Simulation summary

ordered Na0.5Li1.5PtBi in No. 115 | r²SCAN | V/N: 18.1 Å³ per atom
Ni2LuB2C in No. 139 | r²SCAN | V/N: 10.4 Å³ per atom
hexagonal Rb2GeF6 in No. 186 | r²SCAN | V/N: 16.3 Å³ per atom; vs observed: volume = 16.35 Å³/atom (diffraction)
K2B3H11 in Cm | PBE | V/N: 12.2 Å³ per atom
LiY2Pt intermetallic in No. 225 | r²SCAN | V/N: 21.8 Å³ per atom
Sn2TeS6 in P-31m | r2SCAN+rVV10 | V/N: 23.8 Å³ per atom
magnesium iron arsenide MgFe4As2 in No. 136 | r²SCAN | V/N: 14.8 Å³ per atom
HgBrCl in No. 62 | r2SCAN+D4 | V/N: 30.3 Å³ per atom
NiPtAl intermetallic in No. 164 | r²SCAN | V/N: 13.1 Å³ per atom
gadolinium zirconium carbide GdZr4C5 in No. 129 | r²SCAN | V/N: 13.7 Å³ per atom
Pb3(CO3)2F2 in C2/m | r2SCAN+rVV10 | V/N: 13.7 Å³ per atom
PrSiB3 in Cmmm | PBE | V/N: 13.2 Å³ per atom
lithium lutetium tungsten oxide Li3Lu3W2O12 in No. 230 | HSE06 | V/N: 11.0 Å³ per atom
strontium iodide SrI in No. 72 | r2SCAN+rVV10 | V/N: 41.3 Å³ per atom
H6Si5O7 in No. 5 | PBE | V/N: 17.7 Å³ per atom
VRhPt intermetallic in No. 63 | r²SCAN | V/N: 13.9 Å³ per atom